Computed values

According to MACE-MPA-0 (machine-learned potential), MgZnSe2 (P3m1) has an elastic constant C44 of 17.01 GPa.

At the PBEsol level, a (100) slab of NbWO₄ (niobium tungsten oxide) (P4̄2₁m, no. 113) (7.4 Å thick layer) shows a WF of 4.9 eV.

According to MACE-MPA-0 (machine-learned potential), ordered RuGe₀.₅Si₀.₅ (P2₁, no. 4) has a bulk modulus B of 166 GPa.

At the PBE level, ordered Mg₀.₃₇₅Cd₀.₁₂₅Hg₀.₂₅Zn₀.₂₅Te (C2, no. 5) shows an average distance from Cd to its 4 nearest neighbors of 2.866 Å and an average distance from Mg to its 4 nearest neighbors of 2.816 Å.

According to PBE+D3, Bi substituting for Te (6-fold site) in Sb2SeTe2 (C2/m) (1 in 12) (remark: doubtful: it includes the strain energy of another functional's geometry) has a ΔE_sub of 1.0 eV.

According to PBE, a (112̄0) slab of Ga₃P₂Sb (P3m1, no. 156) (7.9 Å thick layer) has a calculated band-gap energy of 0.9 eV. When Ga3P2Sb (alloy, F-43m) is measured, the band gap is 1.7 eV (film, spectroscopic ellipsometry).

According to PBE, a neutral vacancy on the Ge sublattice in ordered Ge₀.₂₅Si₀.₇₅ (R3̄, no. 148) (32-atom supercell) has a DOS within ~0.4 eV of E_F of 0.203 states/eV per atom.

At the PBE level, Mg substituting for Al in AlBN2 (P3m1) (1 in 9) shows a calculated largest E_g near the Fermi energy of 4.127 eV and a calculated occupied-unoccupied gap of 0.000 eV.

According to PBE, a (101̄0) slab of Mn₃Ir intermetallic (P6₃/mmc, no. 194) (4.5 Å thick layer) (remark: doubtful) has a WF of 5.0 eV.

At the PBE level, a (110) slab of rocksalt barium telluride (19.7 Å thick layer) shows an E_vac − E_VBM of 3.9 eV. Experimentally, BaTe (cubic, Fm-3m) has an ionisation energy of 4.8 eV (298 K, photoelectric threshold).

At the r2SCAN level, Hg2SSe (P3m1) shows a calculated occupied-unoccupied gap of 0.000 eV.

According to AM05, RuFe2Ni (P4/mmm) has a DOS within ~0.2 eV of E_F of 1.752 states/eV per atom, a ⟨v_F⟩ of 1.779 10⁵ m/s, a spin polarisation near the Fermi level of -24.08 % and a maximum site-projected spin moment of 2.751 μ_B.

According to r2SCAN, a (010) slab of ordered In₀.₂Ga₀.₄Al₀.₄As (Cm, no. 8) (8.2 Å thick layer) has an E_vac − E_VBM of 5.4 eV.

According to PBEsol, In₂Sc₂GaAlN₆ (Cm, no. 8) has a conduction-band effective mass of 0.28 m0.

According to LDA, a 2D sheet of GeBiSbSe₄ (R3m, no. 160) (1-layer-thick film) (remark: doubtful: the gap is so narrow that the bands may be crossed or inverted) has a calculated lowest direct bandgap of 0.412 eV.

At the PET-OMAD-S (machine-learned potential) level, HfZr2TiSi4 (Pm) shows an E_f of -0.9 eV atom⁻¹.

At the SevenNet-0 (machine-learned potential) level, a (010) slab of Ga₅AlAs₆ (gallium aluminum arsenide) (Cm, no. 8) (18.3 Å thick layer) shows a surface energy of 0.5 J m⁻².

At the PW91 level, a (112̄0) slab of rhombohedral germanium telluride (10.4 Å thick layer) shows an E_vac − E_VBM of 4.9 eV.

At the r2SCAN level, a (100) slab of D022 niobium trialuminide (5.8 Å thick layer) shows a DOS within ~0.2 eV of E_F of 0.556 states/eV per atom.

At the PET-OMat-S (machine-learned potential) level, Cd4Se3Te (Pmm2) shows a highest Γ-point phonon frequency of the simulation cell of 173.5 cm⁻¹.

According to r2SCAN, Au₃In₃Sb₂ (gold indium antimonide) (Pmm2, no. 25) has a DOS within ~0.4 eV of E_F of 0.378 states/eV per atom.

According to PBE, the (110) surface of cubic SbNa3 (Fm-3m) (8.0 Å film) has a WF of 3.6 eV.

According to PBE, a (100) slab of MgCu₂SnSe₄ (magnesium copper tin selenide) (C2/m, no. 12) (6.3 Å thick layer) has an average nearest-neighbour interatomic distance of 2.453 Å, a distance between the top and bottom atomic planes of the slab of 3.974 Å and a smallest interatomic separation of 2.324 Å.

At the TPSS level, a (101) slab of Hf₂N₂O (I4/mmm, no. 139) (3.7 Å thick layer) shows an E_vac − E_VBM of 5.1 eV.

At the optB88-vdW level, substitutional Ga on the Sn site (4-fold site) in Sn₅C₃ (tin carbide) (P4̄3m, no. 215) (site fraction 1/20) shows a ΔE_sub of -0.6 eV.

According to PET-OMat-S (machine-learned potential), a neutral vacancy on the N sublattice (next to 4 Al) in In₃GaAl₂N₆ (indium gallium aluminum nitride) (P3m1, no. 156) (pure-element reservoirs, 36-atom supercell) has a formation enthalpy of 4.0 eV.

At the LDA level, substitutional Ga on the Si site (next to 2 Ge and 2 Si) in ordered Si₀.₅Ge₀.₅ (I4̄m2, no. 119) (site fraction 1/15) shows a ΔE_sub of 0.4 eV.

At the r2SCAN+D3(BJ) level, ordered Sn₀.₇₅Ge₀.₂₅Se₂ (P2/m, no. 10) shows an E_f of -0.4 eV atom⁻¹.

At the PBE level, NbGe₃ (niobium germanide) (Pm3̄n, no. 223) shows a DOS within ~0.4 eV of E_F of 0.929 states/eV per atom.

At the r2SCAN level, a neutral Ag vacancy in AgTcO4 (I41/a) (24-atom cell, from the pure elements) (remark: doubtful: it includes the strain energy of another functional's geometry) shows a formation enthalpy of 1.7 eV.

At the PBE level, Sn2GeSi (C2/m) shows an E_f of 0.1 eV atom⁻¹.

At the WC level, a (010) slab of pentalithium aluminate (Li₅AlO₄) (Pmmn, no. 59) (12.8 Å thick layer) shows an EA of 1.5 eV.